compound & space group & case & method & remark & result & observed \\
\hline
Li$_{4}$OBr$_{2}$ & I4/mmm & +1.5% axial strain in the [110] direction & HSE06 & - & mean lateral strain ε$_{lat}$ -0.466 % & - \\
MgZn$_{3}$S$_{2}$Te$_{2}$ & C2 & -1.6% axial strain in the [100] direction & GW (G₀W₀@r2SCAN) & - & calculated E$_{g}$ (direct) 2.946 eV & - \\
Cd2SnGeP4 & I-4 & +2.4% biaxial strain in the (100) plane & MACE-MPA-0+D3(BJ) (machine-learned potential) & - & atomic volume 24.3 A^3/atom & - \\
YAsTe & P4/nmm & at 3 GPa & r2SCAN & - & lowest zone-center optical phonon frequency (negative if imaginary) -40.56 cm-1 & - \\
KNO$_{2}$ & Imm2 & - & PBEsol & - & atomic volume 18.5 A^3/atom & KNO2 (Cm): volume 18.41 Å³/atom (diffraction) \\
NdSeF & Cmme & constrained to the NdTeF lattice & B1WC & - & total magnetic moment per atom 0.00 μB per atom & - \\
Sc4Se3SCl4 & Fmm2 & +2% biaxial strain in the (001) plane, other dimensions held & LDA & - & calculated E$_{g}$ 1.44 eV & - \\
CoSn & P6$_{3}$/mmc & - & r2SCAN & without LO-TO splitting & ω$_{max}$(Γ) 222 cm-1 & - \\
Cl3F & Cmc21 & at 8 GPa & HSE06+D3 & - & calculated E$_{g}$ (direct) 4.168 eV & - \\
MgHgZn$_{2}$S$_{4}$ & I$\bar{4}$2m & - & r2SCAN & - & theoretical density 4.611 g/cm³; average distance from each atom to its closest neighbor 2.386 angstrom; lattice constant a 5.544 angstrom; c 11.34 angstrom; ⟨d$_{NN}$⟩ (S site, 4-fold coordination) 2.422 angstrom & - \\
RhCuAl$_{2}$ & P4/mmm & - & MACE-MPA-0 (machine-learned potential) & - & lowest zone-center optical phonon frequency (negative if imaginary) 83.30 cm-1 & - \\
Cu$_{2}$ZnGeTe$_{2}$S$_{2}$ & Fmm2 & - & HSE06 & - & ΔH$_{mix}$ relative to Cu$_{2}$ZnGeTe$_{4}$ (I$\bar{4}$2m) and Cu$_{2}$ZnGeS$_{4}$ (I$\bar{4}$2m) 60.84 meV/atom & - \\
CrB-type TaB & - & - & PBEsol & - & lattice constant a 3.265 angstrom; b-axis length 8.649 angstrom; c 3.145 angstrom; theoretical density 14.34 g/cm³; average distance from each atom to its closest neighbor 2.134 angstrom & a = 3.279, b = 8.67, c = 3.155 Å (polycrystal, X-ray diffraction, on the paper's own axes), density 14.28 g/cm³ \\
TaReS$_{3}$Te & P3m1 & - & HSE06+D3(BJ) & - & lowest zone-center optical phonon frequency (negative if imaginary) 36.93 cm-1 & - \\
Ra$_{4}$Sr$_{2}$Se$_{3}$S$_{3}$ & C2 & - & LMBJ & doubtful & electron effective mass m* 0.50 mₑ & - \\
HfW$_{2}$SiC$_{4}$ & P3m1 & - & r2SCAN+rVV10 & - & calculated E$_{g}$ 0.00 eV & - \\
Ti$_{6}$In$_{2}$N & Fm$\bar{3}$m & - & HSE06 & - & ΔH$_{f}$ -0.56 eV/atom & - \\
InBi & P4/nmm & +0.8% biaxial strain parallel to (001) & r2SCAN & doubtful: it relaxed to a cell whose proportions differ from the given one's by over 8% & atomic volume 31.7 A^3/atom & unstrained InBi (P4/nmm): volume 29.88 Å³/atom (diffraction) \\
Y$_{6}$Pd$_{2}$LiZn$_{3}$ & I4mm & - & PBEsol & - & N(E) within ~0.4 eV of E$_{F}$ 0.747 states/eV per atom; Voigt–Reuss–Hill shear modulus 34.96 GPa; Hill-averaged Young's modulus 89.62 GPa; C11 125.0 GPa; C12 37.09 GPa; C13 48.54 GPa & - \\
BaRuTe & P$\bar{6}$m2 & - & HSE06 & doubtful & Fermi velocity averaged over the Fermi surface 3.518 10⁵ m/s & - \\
MgAu$_{2}$SnTe$_{4}$ & I$\bar{4}$ & - & PBEsol & - & Voigt–Reuss–Hill shear modulus 13.22 GPa; Hill-averaged Young's modulus 36.32 GPa; C11 58.39 GPa; C12 42.28 GPa; C13 42.40 GPa; C33 58.65 GPa & - \\
La$_{4}$Sc & R$\bar{3}$m & at 0.5 GPa & r2SCAN & - & relative volume change -1.861 % & - \\
Ba$_{2}$CdO$_{3}$ & C2/c & - & PBEsol & - & ΔH$_{f}$ -2.11 eV/atom & - \\
chalcopyrite ZnGeAs$_{2}$ & I$\bar{4}$2d & (110) biaxial strain, ε$_{∥}$ = +3.6%, ε$_{⊥}$ = 0 & HSE06 & - & calculated E$_{g}$ 0.46 eV & unstrained ZnGeAs2 (I-42d): band gap 1.15 eV \\